DFT results

HSE06 run on monoclinic lanthanum neptunium oxide La2NpO6 (C2/m) finished: computed band gap = 2.18 eV
r2SCAN+rVV10 run on hexagonal diamond Si (P6_3/mmc) finished: volume = 20.0 Å³ per atom; vs measured: Si (Fd-3m): volume = 20.02 Å³/atom (298 K, diffraction)
LDA run on monoclinic HfO2 finished: shear modulus = 106 GPa, Young's modulus = 271 GPa; vs measured: shear modulus = 109.2 GPa (powder, sonic resonance at room temperature), Young's modulus = 240 GPa (monoclinic, 298 K)
r2SCAN run on LaHfSbO6 (P312), (0001) surface, atoms: as cut, against: SiC finished: semilocal ionisation energy = 2.76 eV, semilocal electron affinity = -1.39 eV
r2SCAN run on cubic lanthanum antimonide La31Sb (Pm-3m) finished: volume = 36.1 Å³ per atom
HSEsol run on tetragonal beryllium zinc tin antimonide Be7ZnSn8Sb16 (I-4) finished: density = 5.69 g/cm³, energy above competing phases = 3 meV/atom
r2SCAN run on tetragonal scandium zirconium nitride ScZrN2 (P4/mmm) finished: formation energy = -2.11 eV per atom
r2SCAN+rVV10 run on ilmenite-type LiNbO3 (R-3), no spin finished: density = 4.48 g/cm³, cohesive energy = 6.19 eV/atom; vs measured: LiNbO3 (trigonal 3m, R3c): density = 4.64 g/cm³ (single crystal)
r2SCAN run on orthorhombic K2HoMoO4(PO4) (Ibca) finished: formation energy = -2.78 eV per atom
r2SCAN run on hexagonal indium hafnium nitride InHf3N2 (P6_3/mmc) finished: computed band gap = 0.00 eV
r2SCAN run on YPd2O4 (I41/a) finished: magnetic moment = 0.00 μB per atom
HSE06 with spin-orbit coupling run on rhombohedral magnesium mercury oxide MgHgO2 (R-3m) finished: excess of the least direct gap over the band gap by HSE06 with spin-orbit coupling = 0.52 eV, narrowing of HSE06's band gap by spin-orbit coupling = 0.12 eV
PBEsol run on orthorhombic SrPbO3 finished: magnetic moment = 0.00 μB per atom
r2SCAN+rVV10 run on tetragonal neodymium aluminum selenide Nd4AlSe3 (I4/mmm) finished: density = 6.42 g/cm³, energy above competing phases = 0 meV/atom, states at Fermi level = 0.31 per eV per atom
r2SCAN run on orthorhombic Cs-Na-Au compound CsNaAu2 (Pnma) finished: bulk modulus = 21 GPa
DD-RSH-CAM with spin-orbit coupling run on rhombohedral lithium niobium oxide Li7NbO6 (R3) finished: computed band gap = 7.26 eV
r2SCAN+rVV10 run on cubic cesium strontium hydride CsSrH3 (Pm-3m) finished: formation energy = -0.50 eV per atom
r2SCAN run on tetragonal Cu16Zn8Sn7WS32 (I-4) finished: shear modulus = 32 GPa, Young's modulus = 84 GPa
HSE06 run on orthorhombic CdSiN2 (Pmc2_1) finished: formation energy = -0.52 eV per atom
r2SCAN run on monoclinic tantalum nickel arsenide Ta2NiAs(100) surface (P2_1/m), spin polarisation off finished: surface energy = 1.87 J/m²
r2SCAN+rVV10 run on monoclinic In3AsP2(010) surface (Cc) finished: surface energy = 0.76 J/m²
r2SCAN run on tetragonal Gd-Ag compound GdAg2 (I4/mmm) finished: formation energy = -0.25 eV per atom
r2SCAN run on cubic zirconium vanadium nitride Zr31VN32 (Pm-3m) finished: volume = 12.0 Å³ per atom
HSE06 run on zircon-type NbBO4 finished: computed least direct gap = 4.31 eV, computed band gap with spin-orbit coupling = 4.28 eV
RPBE run on hexagonal Lu-Tl compound Lu3Tl(10-10) surface (P6_3/mmc) finished: adsorption energy of H by RPBE = -0.79 eV
HSE06 run on DyZnAsO (P4/nmm) (remark: 4f levels left out) finished: computed band gap = 1.76 eV
r2SCAN, against HSE06's band edges run on monoclinic Zn3TeS2 (Cc), interstitial Fe atom finished: defect's donor level, below the conduction-band bottom = 0.58 eV, defect's deepest level, from the nearer band edge = 0.58 eV
r2SCAN run on Pb15Zr16ReO48 (Cm) finished: volume = 14.5 Å³ per atom
r2SCAN run on cubic lanthanum germanide La4Ge3 (I-43d) finished: bulk modulus = 52 GPa
HSE06 run on monoclinic CaAlSiN3 (P2_1) finished: computed least direct gap = 4.78 eV, density = 3.26 g/cm³, energy above competing phases = -17 meV/atom; vs measured: CaAlSiN3 (Cmc21): density = 3.26 g/cm³ (Eu2+-activated phosphor); CaAlSiN3 (alloy, Cmc21): band gap = 5.0 eV
HSE06 run on orthorhombic barium hafnium oxide Ba2HfO4 (Pbam) finished: computed band gap = 4.41 eV
r2SCAN+rVV10 run on LiMoS2 (P-1) finished: volume = 15.2 Å³ per atom; vs measured: volume = 15.02 Å³/atom (diffraction)